DFT results

Crystal	Symmetry	System	measured	Method	Calculated Eg [eV]
Pb2SSe	#166	-0.5% axial strain in the [1-100] direction	unstrained PbS0.5Se0.5 (alloy, Fm-3m): band gap = 0.33 eV (300 K)	revPBE	0.47
MgCdSn2O6	#146	under biaxial strain of +1% in the (0001) plane	-	GGA-PBEsol	1.59
Al5P2As3	R3m	+1% biaxial strain in the (0001) plane	-	PBE0	2.77
Mo4SeTe7	P3m1	+1% biaxial strain in the (0001) plane	-	DFT-LDA	0.22
GeZnSSe	P-6m2	-	-	DFT-LDA	0.38
Ti2MoWCN	Imm2	-	-	rSCAN	0.00
Ti6CN5	#164	with the lattice vectors of Hf6CN5	-	GGA-PBEsol	0.00
NaRb3H4	#47	+1% strain along [010], no Poisson relaxation	-	HSE06@PBE	3.33